First-principles data

- B2 HfCo (Pm-3m): DFT (PBEsol) (remark: not the ground state) cell volume per atom 15 Å³/atom [measured: volume 15.84 Å³/atom (diffraction)]
- Cl12InK4Ta (R-3m), biaxially strained by -1.5% in the (0001) plane: DFT (PBEsol) cell volume per atom 27 Å³/atom
- Ag2Al3Cu2 (I4mm): DFT (r2SCAN) cell volume per atom 15 Å³/atom
- boron nitride (P63/mmc): PBE+rVV10L cell volume per atom 9 Å³/atom [measured: volume 9.04 Å³/atom (diffraction)]
- Ge2SbScTe5 (P3m1): vdW-DF-cx cell volume per atom 29 Å³/atom
- HfTi3Si4 (Pmmm): DFT (PBE) cell volume per atom 16 Å³/atom
- Pd4Y3 (R-3), uniaxial [0001] strain of +1.5%: DFT (r2SCAN) cell volume per atom 21 Å³/atom
- Ni3Pt3Sn2 (P-4m2): PET-MAD-S 1.6 (machine-learned potential) cell volume per atom 15 Å³/atom
- AgO3Sc (P63cm), external pressure of 4 GPa: DFT (LDA) cell volume per atom 12 Å³/atom
- TlSe-type InKS2: DFT (r2SCAN) cell volume per atom 26 Å³/atom [measured: InKS2 (C2/c): volume 27.91 Å³/atom (diffraction)]
- CNTi2 (R-3m), uniaxial [1-100] strain of +1.5%: DFT (PBE) cell volume per atom 10 Å³/atom
- ScTe (Fm-3m): r²SCAN+SOC cell volume per atom 25 Å³/atom [measured: ScTe (P63/mmc): volume 24.71 Å³/atom (293 K, diffraction)]
- Cr4Mo3N8Zr (Cm), uniaxial [010] strain of -1.2%: PET-OMat-S (machine-learned potential) cell volume per atom 9 Å³/atom
- α-quartz germanium oxide (P3221), uniaxial [1-100] strain of +1.5%: WC cell volume per atom 13 Å³/atom [measured: unstrained GeO2 (P3121): volume 13.54 Å³/atom (298 K, diffraction)]
- TiVO4 (P-421m), +3% uniaxial strain along [110]: SevenNet-l3i5 (machine-learned potential) cell volume per atom 11 Å³/atom
- Ti3V2CN4 (R-3m), -2.4% uniaxial strain along [11-20]: DFT (LDA) cell volume per atom 9 Å³/atom